Simulation summary

Crystal; Symmetry; Case; Functional; Result; observed
chromium nickel arsenide CrNiAs; P-62m; uniaxially strained by -0.75% along [11-20]; DFT-LDA; "DOS within ~0.2 eV of EF 0.937 states/eV per atom; spin polarization around the Fermi energy -16.06 %; maximum local spin moment 1.252 Bohr magnetons; strain-induced change in total energy 0.458 meV/atom; uniaxial tensile stress (negative in compression) -1.604 GPa"; unstrained CrNiAs (P-62m): ordered moment = 1.25 μB (powder, for Cr, neutron diffraction)
Cu2H; C2/m; -; vdW-DF-cx; "DOS within ~0.2 eV of EF 0.160 states/eV per atom; mean magnitude of the group velocity on the Fermi surface 9.458 10⁵ m/s"; -
platinum cobalt silicide PtCoSi4; R-3m; -; DFT (PBE); DOS within ~0.2 eV of EF 0.185 states/eV per atom; -
MoNbS2Se2; P-6m2; (0001) plane strained biaxially by -1.5%; PBE+D3(BJ); "DOS within ~0.2 eV of EF 0.494 states/eV per atom; strain-induced change in total energy 6.013 meV/atom; average in-plane stress (σxx + σyy)/2 (tensile > 0) -3.437 GPa"; -